Simulation summary

With PBEsol, we obtain for Cu2PtRh (space group P4mm, #99) a resistivity ρ at 300 K of 13.9 μΩ-cm.

Measurements on InP (F-43m) at ambient pressure find a volume of 25.41 Å³/atom (diffraction). With PET-OMAD-S (machine-learned potential), we obtain for zinc-blende InP (space group F-43m) (at 2 GPa) an average volume per atom of 24.7 Å3/atom.

With PBEsol, we obtain for Se4SnZr (space group I-4, #82) (same cell size and shape as SnGeSe4) a calculated electronic band gap of 0.88 eV.

As measured, unstrained SrS (Fm-3m) has a volume of 27.14 Å³/atom (diffraction). With PBE+D3(BJ), we obtain for B1 strontium sulfide (-1.5% (001) biaxial strain) an average volume per atom of 26.2 Å3/atom.